Simulation summary

RuSn2 (space group I4/mcm, no. 140) (at p = 10 GPa) was studied in r2SCAN, where its a-axis length equals 6.256 Å, its lattice parameter c equals 5.646 Å, its ρ_calc equals 10.18 g/cm^3, its mean NN distance equals 2.737 Å, its smallest first-neighbour distance of ruthenium equals 2.737 Å and its maximum first-shell bond length around ruthenium equals 2.823 Å. In experiments on RuSn2 (I4/mcm) at ambient pressure, a = 6.389, c = 5.693 Å (diffraction).

B1 yttrium monobismuthide was studied in PBE, where its bulk modulus B equals 54 GPa.

Within r2SCAN, BiHf2KSe6 (space group P4/mmm, no. 123) is found to have a computed electronic band gap of 0.00 eV.

Within PBEsol, MgO2Zn (space group I-42d, no. 122) ((100) in-plane biaxial strain of -1%) is found to have a ΔE vs. the undeformed cell of 0.796 meV/atom and a mean in-plane stress σ∥ (positive = tensile) of -1.024 GPa.